First-principles data

CuAuAl2O4 (copper gold aluminum oxide) (P-6m2), 1/1 superlattice | r2SCAN | hole mass (harmonic mean over directions): 0.478 m_e | highest zone-centre vibration of the computed cell: 829.4 cm⁻¹
Cd-Zr-Ni compound CdZrNi2 (P4/mmm) | GAM | density of states within about 0.2 eV of the Fermi level: 0.772 states/eV per atom | mean Fermi velocity: 3.768 10⁵ m/s | shear modulus (Hill average): 51.43 GPa | Young's modulus (Hill average): 132.1 GPa | elastic constant C11: 146.6 GPa | elastic constant C12: 91.30 GPa
Sn3Se2Te (P21/m) | r2SCAN | lowest optical phonon at the zone centre (negative if imaginary): -33.55 cm⁻¹
Ba4BiCl5 (barium bismuth chloride) (Immm) | PBEsol | shear modulus (Hill average): 11.69 GPa | Young's modulus (Hill average): 30.55 GPa | Poisson's ratio (Hill average): 0.306 | longitudinal speed of sound in a polycrystal: 3.155 km/s | transverse speed of sound in a polycrystal: 1.667 km/s
SrO3 (Aea2) | r²SCAN+D4 | static permittivity: 8.8
Ti3Ir2In3 (P-62m) | MS2 | volume: 17.4 Å³/atom
Li2TlGaTe4 (lithium thallium gallium telluride) (I-4) | HSE06 | calculated smallest direct gap: 1.743 eV
Sc-Rh-Pd compound Sc2RhPd (Fm-3m) | LDA | volume: 16.2 Å³/atom
BBr3 (P63/m) | HSE06+D3 | calculated smallest direct gap: 5.357 eV
Rb3YCl6 (R-3) | r²SCAN+rVV10 | mean electron mass: 0.60 m_e
Ba2Cu2Cd2S5 (C2/m), -1% uniaxial strain along [001] | PBEsol | energy relative to the unstrained cell: 0.457 meV/atom | uniaxial stress, positive in tension: -0.674 GPa
Cu2InAlO4 (copper indium aluminum oxide) (C2/m) | LDA | calculated smallest direct gap: 1.141 eV
Ti-Ru compound Ti3Ru5 (P-6m2), in the unit cell of Mo3Ru5 | HSE06 | calculated band gap: 0.00 eV
HfSeTe (P3m1), +3.6% strain applied along the [11-20] axis | HSE06+D3(BJ) | density of states within about 0.2 eV of the Fermi level: 0.132 states/eV per atom | energy relative to the unstrained cell: 9.197 meV/atom | uniaxial stress, positive in tension: 3.266 GPa
Mn-Co compound MnCo3 (Pm-3m) | r2SCAN | net moment: 2.26 μB/atom; vs experimental value: Co0.75Mn0.25 (alloy, Fm-3m): saturation moment per atom 0.5 μB (magnetisation)
GaAl3P2Sb2 (R3m) | r2SCAN (remark: doubtful: the gap is so narrow that the bands may be crossed or inverted) | calculated band gap: 0.13 eV
CsKSb2SSe3 (P1) | PET-OMAD-S (machine-learned potential) | volume: 35.6 Å³/atom
Nb-Cr compound Nb3Cr (P4/mmm) | HSE06 | density of states within about 0.2 eV of the Fermi level: 0.825 states/eV per atom | mean Fermi velocity: 5.632 10⁵ m/s
ZrVC (zirconium vanadium carbide) (Cmmm) | PET-MAD-S 1.6 (machine-learned potential) | bulk modulus: 185 GPa
CaPdAu4 (F-43m) | OFR2 | density of states within about 0.2 eV of the Fermi level: 0.213 states/eV per atom
ZrVCSi (P-3m1) | r2SCAN | resistivity from phonons at 300 K (in the basal plane): 28.42 μΩ cm | resistivity from phonons at 300 K (along c): 46.97 μΩ cm | electron-phonon coupling constant λ: 0.406 | electrons' mean free path at 300 K: 5.789 nm
Li2ZnBr4 (lithium zinc bromide) (P-42m) | PBEsol | static permittivity: 5.3
Mg2Hg5Te7 (magnesium mercury telluride) (R3m) | PET-OMat-S (machine-learned potential) | elastic constant C44: 12.16 GPa | Poisson's ratio (Hill average): 0.312 | longitudinal speed of sound in a polycrystal: 2.861 km/s | transverse speed of sound in a polycrystal: 1.496 km/s | elastic Debye temperature: 150.4 K
Si4GeSn3 (Cmm2), +3% biaxial strain in the (001) plane | GFN1-xTB (tight binding) | lowest optical phonon at the zone centre (negative if imaginary): 20.45 cm⁻¹
RuLiO3 (Pmmm) | BEEF-vdW | volume: 11.7 Å³/atom
ZrNi2P2 (zirconium nickel phosphide) (I4/mmm) | PBEsol+DMFT | largest lasting moment of a d shell in the paramagnet: 0.013 μB | largest instantaneous moment of a d shell: 0.952 μB | mass enhancement of the quasiparticles: 1.076
CdZn2SeTeS (Cm) | PBEsol (remark: without LO-TO splitting) | top optical phonon: 300 cm-1
RbLiZnSe2 (rubidium lithium zinc selenide) (I-4m2) | r2SCAN | volume: 24.4 Å³/atom
V-Pd compound VPd2 (Immm), -0.8% strain applied along the [001] axis | HSE12s | volume: 13.9 Å³/atom; vs experimental value: unstrained VPd2 (Immm): volume 14.18 Å³/atom (diffraction)
SrTiSi2O7 (Cmcm), +1.5% strain applied along the [001] axis | evGW0@r²SCAN | calculated band gap: 7.58 eV
Pb3Sb2S4Te2 (R-3m) | HSE06 | calculated band gap: 0.60 eV
Ta-Re compound TaRe (Pm-3m) | PET-OMAD-S (machine-learned potential) | volume: 15.9 Å³/atom